CsLiGeF6 (space group P312), -1.5% biaxial strain in the (0001) plane by HISS => calculated band gap 9.66 eV
Sn2ZrF8 (space group C2/m), -1.2% biaxial strain in the (001) plane by HSE => calculated band gap 4.88 eV
wurtzite gallium arsenide by TPSSh => calculated band gap 1.16 eV [observed: GaAs (zincblende, F-43m): band gap = 1.43 eV]
NaLi2BrI2 (space group I4/mmm), at 4 GPa by HSE => calculated band gap 5.55 eV
magnesium hexafluorostannate (MgSnF6) (space group R-3) by r²SCAN => calculated band gap 6.32 eV
CsYSeTe (space group R3m), on the lattice of CsAcSeTe by PBE0 => calculated band gap 3.32 eV
In3Al2P4Sb (space group Imm2), -0.8% uniaxial strain along [100] by DD-r2SCANH => calculated band gap 1.35 eV
ordered Ge0.625Sn0.375 (space group P-4m2) by HLE17 => calculated band gap 0.00 eV
Lu2OSeF2 (space group R-3m), -1% biaxial strain in the (11-20) plane by HSE => calculated band gap 3.87 eV
Cu2CdPbS2Te2 (space group Fmm2), at 2 GPa by HSE => calculated band gap 0.00 eV
KLiO (space group Cmce), +1.5% shear strain between [100] and [010] by r²SCAN => calculated band gap 3.25 eV
Ga3AlP2As2 (space group P3m1) by HSE => calculated band gap 1.87 eV
PbZn3Te4 (space group R3m) by WC => calculated band gap 0.66 eV
TiTa2AlC2 (space group P63/mmc) by HISS => calculated band gap 0.00 eV
ordered In0.5Al0.5P (space group P3m1), -2.25% uniaxial strain along [0001] by M08-SO => calculated band gap 4.05 eV [observed: In0.5Al0.5P (alloy, F-43m): smallest direct gap = 2.61 eV (film, 6e+17 carriers per cm³, p-type cladding layer in laser structure, photoreflectance)]
RuCoNiAl3 (space group P4mm), +1% biaxial strain in the (110) plane by HSE03 => calculated band gap 0.00 eV
CsGaPH (space group P3m1) by GW (G0W0@HSE06) => calculated band gap 2.80 eV
Ba2As (space group Fm-3m) by r2SCAN+D3(BJ) => calculated band gap 0.00 eV
Cu4Ag4Ge (space group I4/mmm) by optB88-vdW => calculated band gap 0.00 eV
TiSnS2Se2 (space group Pm) by r2SCAN+D3(BJ) => calculated band gap 0.00 eV
MgTiN2 (space group R-3m), +3% biaxial strain in the (0001) plane by HSE => calculated band gap 1.49 eV
magnesium titanate (MgTiO3) (space group Pnma), on the lattice of MgSiO3 by DFT-LDA => calculated band gap 2.54 eV [observed: unstrained MgTiO3 (geikielite, R-3): band gap = 3.7 eV]
aluminum niobate (AlNbO4) (space group F-43m) by HSE => calculated band gap 6.62 eV
ordered Sn0.2Si0.8 (space group C2/m) by GGA-PBEsol (remark: doubtful: the gap is so narrow that the bands may be crossed or inverted) => calculated band gap 0.07 eV
CdMgSn (space group P4/nmm) by HSE => calculated band gap 0.00 eV
ordered In0.8Al0.2P (space group R3m) by HISS => calculated band gap 2.26 eV [observed: In0.8Al0.2P (P63mc): band gap = 1.8 eV (nanostructure, 300 K, broad cathodoluminescence peak assigned to the shell)]
WSi3C4 (space group Amm2), -4.5% biaxial strain in the (001) plane by rSCAN => calculated band gap 0.00 eV
BaSrCdAs2 (space group Cmc21), on the lattice of BaSrMgAs2 by LC-ωPBE => calculated band gap 5.47 eV
VNi2Si2 (space group P4/mbm) by HSE => calculated band gap 0.00 eV
MgZn2O3 (space group Imm2) by PBE0 => calculated band gap 3.87 eV [observed: MgZn2O3 (alloy, P63mc): band gap = 3.99 eV (film, optical transmission)]
InScAl3N5 (space group R3m), +2.4% uniaxial strain along [0001], other dimensions held by r²SCAN => calculated band gap 1.75 eV
scandium tantalate (ScTaO4) (space group P21/c) by HSE => calculated band gap 4.14 eV